Calculated properties

Within MACE-MPA-0 (machine-learned potential), Co3 Fe1 Ni3 Pd1 in P4mm, no. 99 is found to have a ΔE$_{f}$ of 0.02 eV per atom. A two-dimensional structure of Mo1 S2 Se2 W1 (uniaxially strained by +1.6% along a shortest lattice vector) was studied in r²SCAN, where its minimum optical phonon frequency ω$_{min}$ at the Γ point (imaginary modes negative) equals 117.0 cm-1. Within MACE-MPA-0 (machine-learned potential), Ge1 Ni4 Si3 in Pm, no. 6 (under biaxial strain of +1.6% in the (001) plane) is found to have a strain energy of 4.340 meV atom⁻¹ and an average in-plane stress (tensile positive) of 3.387 GPa. SnO2 in P3121 was studied in r²SCAN (remark: without LO-TO splitting), where its top zone-centre optical mode equals 789 cm-1. In experiments on SnO2 (rutile, P42/mnm), the highest zone-centre phonon is 782 cm⁻¹ (single crystal, B2g, Raman active). Within LAK, MnPd in Pm-3m (remark: not the ground state) is found to have a V/N of 16.0 Å³ per atom. Experimentally, MnPd (Pm-3m) has a volume of 15.63 Å³/atom (diffraction). Within LDA, K2MnF4 in I4/mmm is found to have an average electron effective mass of 0.53 m_e. Within PBE, FeNi3B4 in Pm (+5.4% shear strain between [010] and [001]) is found to have a density of states at the Fermi level of 0.424 states/eV per atom, a DOS spin polarization near E$_{F}$ of -9.08 % and a maximum spin magnetic moment on a single atom of 0.747 μ_B. Within r²SCAN, Al1 Nb1 Ru2 in P4/mmm, no. 123 is found to have a V/N of 14.6 Å³ per atom. As measured, Al1 Nb1 Ru2 (Fm-3m) has a volume of 14.43 Å³/atom (diffraction). Within LDA, a two-dimensional structure of Mo1 Se2 (remark: without LO-TO splitting) is found to have a top zone-centre optical mode of 360 cm-1. Nb1 O5 Ta1 in Pmn2$_{1}$, no. 31 (uniaxially strained by +1% along [010]) was studied in LDA, where its maximum distance from Nb to its first-shell neighbors equals 2.190 Å and its average Poisson strain equals -0.192 %. Within PBE+U, Ag1 Cu3 O12 V4 in Immm, no. 71 is found to have a V/N of 10.1 Å³ per atom. When Ag1 Cu3 O12 V4 (Im-3) is measured, the volume is 9.64 Å³/atom (300 K, diffraction). Ga1 In1 Sb2 in Cm, no. 8 was studied in PBEsol, where its V/N equals 31.6 Å³ per atom. Within PBEsol, Co3 Ni1 Si8 in Pm$\bar{3}$m, no. 221 (uniaxially strained by +2.4% along [001]) is found to have a density of electronic states g(E) within roughly 0.4 eV on either side of the Fermi level of 0.306 states/eV per atom. rock-salt PbSe in Fm-3m was studied in revPBE, where its longitudinal wave velocity of the polycrystalline aggregate equals 3.172 km s⁻¹, its transverse acoustic velocity v$_{T}$ in polycrystalline form equals 1.833 km s⁻¹ and its elastic-constant Debye temperature T$_{D}$ equals 193.4 K. When PbSe (Fm-3m) is measured, the longitudinal speed of sound is 3220 m/s, or 3.22 km/s (NaCl type), the transverse speed of sound is 1750 m/s (300 K, ultrasonic pulse-echo) and the Debye temperature is 138 K (200 K, calorimetric). La1 Na1 O6 Ti2 in P4/mmm, no. 123 was studied in SevenNet-l3i5 (machine-learned potential), where its ΔE$_{f}$ equals -3.04 eV per atom. orthorhombic ZnSiN2 in Pna21 (+3% uniaxial strain along [010]) was studied in PBE, where its calculated minimum direct band gap equals 3.321 eV. Mg1 O4 Zn3 in P3m1, no. 156 (under biaxial strain of +2% in the (0001) plane) was studied in GW (G0W0 from PBEsol), where its calculated bandgap equals 2.51 eV. In the lab, Mg0.25Zn0.75O (alloy, wurtzite, P63mc) shows a band gap of 3.8 eV (film, 300 K, optical absorption). Within PBE, O9 Sr3 Ti2 Zr1 in P$\bar{3}$m1, no. 164 is found to have a calculated minimum direct band gap of 2.468 eV. Within LDA, ScGa2PO7 in Cm (-1.5% uniaxial strain along [010]) is found to have a strain energy of 1.013 meV atom⁻¹ and a σ (uniaxial, tension positive) of -1.599 GPa. Within r2SCAN+rVV10, WMo3Te8 in Pmm2 (+1.6% biaxial strain in the (010) plane, other dimensions held) is found to have a calculated minimum direct band gap of 0.948 eV. Within PBE, Cr1 N2 Ti1 in P6$_{3}$/mmc, no. 194 is found to have a ΔE$_{f}$ of -0.91 eV per atom. Within PBE, a two-dimensional structure of Bi2 In1 Sb1 Te6 (remark: doubtful) is found to have a conduction band minimum below the vacuum level of 4.86 eV. Within SevenNet-l3i5 (machine-learned potential), rhombohedral Sb (under 0.5 GPa) is found to have a minimum optical phonon frequency ω$_{min}$ at the Γ point (imaginary modes negative) of 94.72 cm-1. In1 N4 Sc1 Y2 in P4mm, no. 99 was studied in PBEsol (remark: doubtful), where its minimum optical phonon frequency ω$_{min}$ at the Γ point (imaginary modes negative) equals 31.45 cm-1.